Computed values

| Formula | Space group | System | Method | Cell volume per atom [A^3/atom] | lab value |
|---|---|---|---|---|---|
| trigonal AlGa2PAs2 | P3m1 | +0.75% (11-20) biaxial strain | r²SCAN | 22.2 | - |
| GaSc3N4 | P4/mmm | - | GGA-PBE | 11.2 | - |
| orthorhombic CdCa3F8 | Cmmm | - | GGA-PBE | 13.9 | - |
| trigonal AuLi2Cl3 | P-3m1 | - | r²SCAN | 18.4 | - |
| monoclinic Ir3WO8 | C2/m | -1.5% (100) biaxial strain | PET-MAD-S 1.6 (machine-learned potential) | 10.8 | - |
| wurtzite MgTe | - | - | GGA-PBE | 34.5 | volume = 33.00 Å³/atom (diffraction) |
| monoclinic ordered LiTa0.5Nb0.5O3 | C2/c | - | GGA-PBEsol | 11.9 | - |
| C49 TiSi2 | Cmcm | -0.75% biaxial strain in the (001) plane | GGA-PBEsol | 13.8 | unstrained TiSi2 (Fddd): volume = 14.14 Å³/atom (diffraction) |
| cubic ZrBaO3 | - | - | r²SCAN | 14.9 | volume = 14.73 Å³/atom (diffraction) |
| monoclinic SnAl2Mg3O8 | Cm | - | r²SCAN | 10.6 | - |
| tetragonal WTeO6 | P4mm | - | r²SCAN | 13.5 | - |
| CTi3O8 | R3m | - | GGA-PBEsol | 19.7 | - |
| orthorhombic Ni3PtFe2Mn2 | Amm2 | -0.5% axial strain in the [100] direction | PET-OMat-S (machine-learned potential) | 12.4 | - |
| trigonal ordered Cd0.5Zn0.5Se0.5Te0.25S0.25 | P3m1 | - | PET-MAD-S 1.6+D3(BJ) (machine-learned potential) | 25.9 | - |
| monoclinic Nb4Ta2AsP5 | Cm | +2% axial strain in the [010] direction | PET-MAD-S 1.6 (machine-learned potential) | 16.3 | - |
| tetragonal ordered Ge2.5Si0.5N4 | I-4 | - | GGA-PBEsol | 11.0 | - |
| cubic BSb | F-43m | - | LDA | 17.5 | - |
| CdHgSe2 | P-4m2 | - | r²SCAN+rVV10 | 28.9 | - |
| cubic SiFe2Al | Fm-3m | - | PET-OMat-S (machine-learned potential) | 11.0 | - |
| cubic CuZnNi2 | Fm-3m | - | PET-OMat-S (machine-learned potential) | 11.6 | - |
| tetragonal Al6WNb | P4/mmm | - | r²SCAN+SOC | 15.3 | - |
| hexagonal CuAl | P-6m2 | +1% axial strain in the [1-100] direction | MACE-MPA-0 (machine-learned potential) | 13.6 | unstrained CuAl (C2/m): volume = 14.03 Å³/atom (diffraction) |
| monoclinic AlGa2BP4 | Pm | -1.5% (001) biaxial strain | RPBE+D3 | 18.0 | - |
| hexagonal Sn6Mn6Hf | P6/mmm | +1.5% (0001) biaxial strain | PET-OMat-S (machine-learned potential) | 18.0 | - |